DFT results

[HISS] CuGePS in R3m, under +1.12% shear between [1-100] and [11-20] (remark: doubtful): calculated direct band gap = 1.154 eV
[M06-SX] InAlAsSb in Pmm2, P = 0.5 GPa: calculated direct band gap = 0.929 eV
[PBEsol0] Ag2GaAlO4 in P-3m1: calculated direct band gap = 4.497 eV
[DD-RSH-CAM] C3S in P-43m: calculated direct band gap = 6.730 eV
[r2SCAN-L] ScSi2TaO8 in I-4: calculated direct band gap = 3.778 eV
[HSE06 hybrid DFT] CdZn3Se3Te in Cm, uniaxial [001] strain of -1.5%: calculated direct band gap = 1.348 eV, E_strained − E_unstrained = 1.088 meV atom⁻¹, uniaxial stress σ (positive in tension) = -0.892 GPa
[rVV10] H2Sn2SOI2 in Cm: calculated direct band gap = 1.593 eV
[HSE06 hybrid DFT] ZrAuIn in F-43m, under biaxial strain of -2.25% in the (111) plane, other dimensions fixed: calculated direct band gap = 0.829 eV
[HSE06 hybrid DFT] HfSH2 in Pmn21, keeping the HfSeH2 lattice: calculated direct band gap = 0.835 eV
[MN12-SX] MgTe in Fm-3m: calculated direct band gap = 3.429 eV [measured: MgTe (F-43m): band gap 3.6 eV]
[HSE06 hybrid DFT] Cd3Zn3Se5Te in P3m1: calculated direct band gap = 1.370 eV
[AM05] Cs2AuAs in Cmcm, -0.75% biaxial strain in the (001) plane: calculated direct band gap = 0.967 eV
[WC] NaCaHgSb in F-43m: calculated direct band gap = 0.416 eV
[GW (G0W0 from r2SCAN)] CsYIn2I4Br2 in P1: calculated direct band gap = 4.044 eV
[LDA+SOC] YAgSSe in Cmm2: calculated direct band gap = 0.791 eV
[optB88-vdW] BaAu2SiSe4 in I222: calculated direct band gap = 1.119 eV